First-principles data

MnMo3P4 (space group P-6m2, #187); DFT-PBEsol; unit-cell edge length a 3.191 Å; c-axis length 12.22 Å; volumetric mass density 7.188 g/cc; mean nearest-neighbor separation 2.371 Å; shortest Mn–neighbor distance in the first coordination shell 2.266 Å; maximum first-shell Mn–neighbour separation r_max 2.266 Å
Fe4Co2PtNi (space group C2/m, #12); DFT-PBE; average DOS within approximately ±0.2 eV of the Fermi level 0.884 states/eV per atom; spin polarisation near the Fermi level -62.09 %; highest spin moment of any atom 2.659 μB
TiNbGe4 (space group F222); DFT-PBE; formation energy -0.38 eV/atom
TiPdSi2 (space group Pmc21, #26), -1% biaxial strain in the (100) plane; LDA (VWN); average DOS within approximately ±0.2 eV of the Fermi level 0.446 states/eV per atom
Pt3CoGe2Si2 (space group Pm, #6); DFT-PBE; average DOS within approximately ±0.2 eV of the Fermi level 0.315 states/eV per atom
CdZnS2 (space group R3m, #160); MACE-MPA-0 (machine-learned potential); lowest zone-center optical phonon frequency (negative if imaginary) 55.54 1/cm
MoSi2-type OsAl2, -0.8% biaxial strain in the (001) plane; DFT-PBEsol; volume per atom 13.6 Å³/atom
BiSbTe (space group P3m1, #156), +4.5% uniaxial strain along [1-100], other dimensions held; DFT-PBEsol; calculated band-gap energy 0.00 eV
Sr2Ta2O7 (space group Fd-3m); DFT-PBE; volumetric mass density 6.966 g/cc; mean nearest-neighbor separation 2.096 Å; unit-cell edge length a 10.74 Å; mean bond length between the Sr site and its 2 nearest neighbours 2.325 Å
KLaZr2O6 (space group Pmma), -1.5% biaxial strain in the (001) plane; DFT-PBE; maximum first-shell O–neighbour separation r_max 2.402 Å; out-of-plane strain ε⊥ for the (001) orientation 1.033 %
Au (space group Im-3m, #229); DFT-PBE; volume per atom 18.1 Å³/atom [measured: Au (Fm-3m): volume 16.96 Å³/atom (diffraction)]
Sr2NbZrO6 (space group P4/mmm, #123), at 12 GPa; PET-OMat-S (machine-learned potential); volume per atom 13.2 Å³/atom
cubic RbZnF3, +1.5% biaxial strain in the (111) plane, other dimensions held; HSE06@PBE; calculated band-gap energy 5.93 eV
LaY2LuO6 (space group P3m1, #156), +1.5% uniaxial strain along [0001]; DFT-PBE; volume per atom 14.3 Å³/atom
BaSrHfZrO6 (space group Pmmm, #47), +1% uniaxial strain along [001]; DFT-PBEsol (remark: doubtful); mh* (harmonic average over directions) 1.239 m_e
PbSe, 2D sheet; DFT-PBEsol; lowest zone-center optical phonon frequency (negative if imaginary) 36.06 1/cm